## In2SeS [R3m]
SevenNet-l3i5+D3(BJ) (machine-learned potential) results
E_f: -0.54 eV per atom

## HfMoWTiO8 [Pmmm], -1% biaxial strain in the (100) plane
PBE results
average volume per atom: 11.6 Å³/atom

## trigonal PbAg2SiO4 [P-3m1, No. 164], under an applied pressure of 4 GPa
LDA results
average volume per atom: 13.3 Å³/atom

## cubic VAgKF6 [F-43m, No. 216]
PET-OMat-S (machine-learned potential) results
Voigt–Reuss–Hill shear modulus: 10.54 GPa
Young's modulus E in the Hill approximation: 28.82 GPa
stiffness matrix element C11: 57.52 GPa
stiffness matrix element C12: 25.29 GPa
stiffness matrix element C44: 7.89 GPa
ν (Hill average): 0.367

## rhombohedral FeCo [R-3m, No. 166]
PBEsol results
D(E) averaged from about 0.4 eV below to about 0.4 eV above EF: 1.342 states/eV per atom
spin polarisation in the vicinity of the Fermi level: -19.39 %
maximum local spin moment: 2.255 μB
experimental value: FeCo (Pm-3m): ordered moment 2.8 μB (for Fe, ordered alloy, approximate, neutron diffraction and magnetization)

## MgPbO2 [P4mm]
rev-vdW-DF2 results
average volume per atom: 17.7 Å³/atom

## B2 NiAl, +1.5% isotropic strain within the (111) plane
PET-MAD-S 1.6 (machine-learned potential) results
strain energy Es: 5.524 meV/atom
average in-plane stress (tensile positive): 4.913 GPa

## RbBr [F-43m]
revPBE+D3(BJ) results
E − E_rocksalt: 162.3 meV/atom

## tetragonal PbCsBr2Cl [P4/mmm, No. 123], -1.6% isotropic strain within the (100) plane
PBE results
calculated Eg: 1.52 eV
experimental value: unstrained PbCsBr2Cl (phase not stated): band gap 2.57 eV (polycrystal)

## monoclinic ordered GeS0.25Se0.5Te0.25 [Pm, No. 6], ordered, space group Pm, 22% unlike pairs
rev-vdW-DF2 results
average volume per atom: 24.1 Å³/atom

## tetragonal ordered Sn0.25Si0.25Ge0.5 [P-4m2, No. 115], +2% biaxial (001) strain at constant perpendicular cell length
PBE results
strain energy Es: 7.933 meV/atom
average in-plane stress (tensile positive): 2.457 GPa

## cubic ordered Rb0.5Li0.5TaO3 [Fm-3m, No. 225], under an applied pressure of 5 GPa
HSE06@PBE results
calculated direct gap Eg,dir: 4.038 eV

## 3R-MoSSe [R3m, No. 160], +2% isotropic strain within the (0001) plane
GW (G0W0 from PBE) results
calculated direct gap Eg,dir: 1.892 eV

## rock salt SiC [Fm-3m, No. 225]
r2SCAN results
D(E) averaged from about 0.2 eV below to about 0.2 eV above EF: 0.100 states/eV per atom
Voigt–Reuss–Hill shear modulus: 246.2 GPa
Young's modulus E in the Hill approximation: 563.8 GPa
energy per atom referenced to the R-3m structure: 452.5 meV/atom
ν (Hill average): 0.145
polycrystalline P-wave velocity: 12.06 km/s
experimental value: SiC (6H, P63mc): Young's modulus 450 GPa (approximate value); SiC (phase not stated): longitudinal speed of sound 12200 m/s (ceramic, density 3.1 g/cm3, acoustic microscopy pulse echo); SiC (α, P63mc): shear modulus 200 GPa, Poisson's ratio 0.14

## tetradymite-type Sb2SeTe2 [R-3m, No. 166], -0.8% isotropic strain within the (0001) plane
PBE+D3(BJ) results
average volume per atom: 29.5 Å³/atom
experimental value: unstrained Sb2SeTe2 (R-3m): volume 30.32 Å³/atom (302 K, diffraction)

## monoclinic ordered CdS0.25Se0.75 [P2/m, No. 10], under an applied pressure of 6 GPa
rev-vdW-DF2 results
remark: doubtful
D(E) averaged from about 0.2 eV below to about 0.2 eV above EF: 0.154 states/eV per atom

## tetragonal Ti2SrPbO6 [P4/mmm, No. 123]
MACE-MPA-0+D3(BJ) (machine-learned potential) results
E_f: -2.95 eV per atom

## tetragonal AlYO3 [I4/mcm, No. 140]
MACE-MPA-0 (machine-learned potential) results
average volume per atom: 10.3 Å³/atom
experimental value: AlYO3 (P63/mmc): volume 12.34 Å³/atom (diffraction)

## hexagonal SiTa [P6_3/mmc, No. 194]
SevenNet-l3i5 (machine-learned potential) results
remark: doubtful: it relaxed to a cell whose proportions differ from the given one's by over 8%
stiffness matrix element C44: 159.9 GPa
ν (Hill average): 0.311
polycrystalline P-wave velocity: 5.187 km/s
shear sound speed (polycrystalline): 2.718 km/s
Debye temperature (elastic): 355.9 K

## trigonal ordered Sn0.25Si0.75 [P3m1, No. 156]
GFN1-xTB (tight binding) results
bulk elastic modulus: 74 GPa

## cubic SnPdNi2 [Fm-3m, No. 225]
PBEsol results
lowest optical phonon frequency at Γ (imaginary shown as negative): 158.0 cm-1

## Li2TaNbO6 [R3], R3 order with 50% unlike pairs
MACE-MPA-0 (machine-learned potential) results
ΔE relative to the R3 ordered structure (70% unlike pairs): 107.3 meV/atom

## ordered Hf0.5Zr0.5SeTe, 2D sheet
BLYP results
calculated Eg: 0.19 eV

## orthorhombic MgCaAsI [Pmm2, No. 25]
SevenNet-0 (machine-learned potential) results
lowest optical phonon frequency at Γ (imaginary shown as negative): 40.74 cm-1